Calculations on CdBiO2Cl (P21/m) with PBE+D3(BJ) yield a volume of 19.1 Å³/atom. In experiments on CdBiO2Cl (P21/m), the volume is 18.65 Å³/atom (293 K, diffraction).

Calculations on neutral Li in an interstitial position (Li_{i}) in ordered ZnS0.5Se0.5 (P-4m2) (32-atom simulation cell) with LDA yield a calculated widest gap near the Fermi level of 1.240 eV and a calculated gap between filled and empty levels of 0.000 eV.

Calculations on the (110) surface of ScAlN2 (P4/mmm) (8.6 Å film) with PBEsol yield an ionization energy of 3.67 eV.

Calculations on the (11-20) face of AsIMg2 (R3m) (6.6 Å thin film) with HSE06@PBE yield a calculated band gap of 2.09 eV.